NaNbV2O8 [C2/m, no. 12]
functional: r2SCAN+rVV10
volume: 13.8 Å³ per atom

KTaWO6 [R3, no. 146]
functional: r²SCAN
volume: 16.3 Å³ per atom

Pd3Cu [Fm-3m]
functional: GGA-PBE
volume: 14.7 Å³ per atom

NaSrBi [P-62m, no. 189]
functional: GGA-PBE
volume: 34.2 Å³ per atom

K2ZnCl4 [P21, no. 4]
functional: GGA-PBE
volume: 31.1 Å³ per atom
experiment: K2ZnCl4 (Pna21): volume 29.54 Å³/atom (diffraction)

MgNiFe4O8 [C2/m, no. 12]
functional: r2SCAN+U
volume: 10.5 Å³ per atom

LaTiNbO6 [C2, no. 5]
functional: r²SCAN
volume: 12.8 Å³ per atom

KLiO [C2/c, no. 15]
functional: HSE
volume: 15.9 Å³ per atom

Ni21Ge2B6 [Fm-3m]
functional: r²SCAN
volume: 9.6 Å³ per atom

CsAgH2 [I4/mcm, no. 140]
functional: r²SCAN
volume: 23.2 Å³ per atom

Mn3PtBe [P212121, no. 19]
functional: r²SCAN
volume: 13.5 Å³ per atom

TlNO2 [Amm2, no. 38]
functional: r2SCAN+rVV10
volume: 16.1 Å³ per atom